DFT results

According to DFT-PBE, Sr2AgCrO4 (P4/mmm, tetragonal) (remark: not the ground state) has a density of states within about 0.2 eV of the Fermi level of 0.231 states/eV per atom, a spin polarisation near the Fermi level of 75.41 % and a largest spin moment on one atom of 2.993 μB.
At the Tersoff (force field) level, ordered Si0.125Ge0.875 (P3m1, trigonal) (uniaxial strain ∥ [0001]: -1.5%) shows an energy relative to the unstrained cell of 2.499 meV/atom and a uniaxial stress, positive in tension of -2.400 GPa.
At the DFT-PBEsol level, ordered Sn0.2Ge0.8Te (R3m, rhombohedral) shows an energy of formation of -0.13 eV per atom.
At the EAM (force field) level, Fe6Co5Ni (Pmmm) (-0.8% uniaxial strain along [010]) shows a volume of 11.4 Å³ per atom.
According to DFT (LDA), Bi3InSeTe5 (Cm, monoclinic) has an energy of formation of -0.23 eV per atom.
According to PBE+D3(BJ), Sb2S3 (Pnma, orthorhombic) (uniaxial strain ∥ [010]: +1.5%) has a longest distance from S to its first shell of neighbours of 2.678 Å and a mean transverse strain of -0.513 %.
According to DFT-PBE, Fe2RuPd2Ni3 (Pmm2) (+0.75% biaxial strain in the (010) plane) has a net moment of 1.17 μB per atom.
According to DFT-PBEsol, ZrNbN2 (P-6) has a density of 7.381 g/cm³, a mean distance to the nearest neighbour of 2.155 Å, a lattice constant a of 5.285 Å, a lattice constant c of 5.918 Å and a mean distance from the Nb site to its 6 nearest neighbours of 2.172 Å.
According to DFT-PBEsol, Cs2CoSe2 (Ibam, orthorhombic) (under biaxial strain of -0.8% in the (100) plane) (remark: not the ground state) has a longest distance from Co to its first shell of neighbours of 2.399 Å and a strain normal to the (100) plane of 1.028 %.
According to WC, zinc-blende ZnS (F-43m) (+0.75% biaxial strain in the (110) plane) has a calculated smallest direct gap of 1.961 eV. Experiment gives unstrained ZnS (sphalerite, F-43m) a band gap of 3.6 eV.
At the DFT-PBE level, PtNiGeSi (P21, monoclinic) (remark: doubtful: it includes the strain energy of another functional's geometry) shows an energy of formation of -0.30 eV per atom.
At the PBE+U level, Ag5VO4 (Pmn21, orthorhombic) shows a net moment of 0.00 μB per atom.
According to rev-vdW-DF2, ScBN2 (P-3m1, trigonal) has a volume of 9.9 Å³ per atom.
According to DFT-PBE, wurtzite AlAs (P63mc, hexagonal) (under biaxial strain of +3.6% in the (10-10) plane) has an energy relative to the unstrained cell of 25.27 meV/atom and a mean in-plane stress, positive in tension of 4.587 GPa.
At the PET-MAD-S 1.6 (machine-learned potential) level, La2O3 (P-3m1, trigonal) (under biaxial strain of -2.4% in the (10-10) plane) shows a volume of 16.0 Å³ per atom. As measured, unstrained La2O3 (Ia-3) has a volume of 18.62 Å³/atom (diffraction).
At the DFT-PBEsol level, NbWCo6 (P-6m2, hexagonal) ((0001) biaxial strain, ε∥ = +2.4%, ε⊥ = 0) shows a mean distance to the nearest neighbour of 2.490 Å, a shortest distance from Nb to its first shell of neighbours of 2.575 Å and a longest distance from Nb to its first shell of neighbours of 2.594 Å.
At the DFT-PBE level, HfZrGe2O8 (I-4) (+2% biaxial strain in the (001) plane, other dimensions held) (remark: doubtful) shows a hole mass (harmonic mean over directions) of 4.828 m_e and an energy relative to the unstrained cell of 12.93 meV/atom.
According to DFT-PBEsol, LiH (Fm-3m, cubic) (under biaxial strain of -2% in the (001) plane) has a static permittivity of 13.7. In the lab, unstrained LiH (Fm-3m) shows a static permittivity of 13.2 (298 K, lithium-6 isotope).
At the DFT-PBE level, ordered Cd0.5Zn0.5S0.5Se0.5 (P3m1, trigonal) shows a mean electron mass of 0.11 electron masses.
At the revPBE level, alpha-GeTe (under biaxial strain of -1.5% in the (0001) plane) shows a volume of 29.3 Å³ per atom. In the lab, unstrained GeTe (Fm-3m) shows a volume of 27.16 Å³/atom (diffraction).
According to r²SCAN+rVV10, altaite (PbTe) has a shear modulus (Hill average) of 27.74 GPa, a Young's modulus (Hill average) of 69.14 GPa, an elastic constant C11 of 126.0 GPa, an elastic constant C12 of 5.08 GPa and an elastic constant C44 of 15.46 GPa. When PbTe (Fm-3m) is measured, the shear modulus is 22 GPa (cubic, 293 K, polycrystal average from single-crystal data), the Young's modulus is 56.9 GPa, the C11 is 105.3 GPa (single crystal, 300 K), the C12 is 7.68 GPa (302 K, ultrasonic pulse-echo) and the C44 is 13.43 GPa (rock salt, 300 K).
According to PET-OMat-S (machine-learned potential), Y2Sc3N5 (C2/m) (+2.4% shear strain between [001] and [010]) has an energy relative to the unstrained cell of 2.925 meV/atom and a shear stress of 3.046 GPa.
According to GFN1-xTB (tight binding), InBi3Te3 (R3m) (+2% biaxial strain in the (0001) plane) has an energy relative to the unstrained cell of 3.001 meV/atom and a mean in-plane stress, positive in tension of 0.916 GPa.
At the SevenNet-l3i5 (machine-learned potential) level, TiWGe2Si2 (C2) shows an energy of formation of -0.33 eV per atom.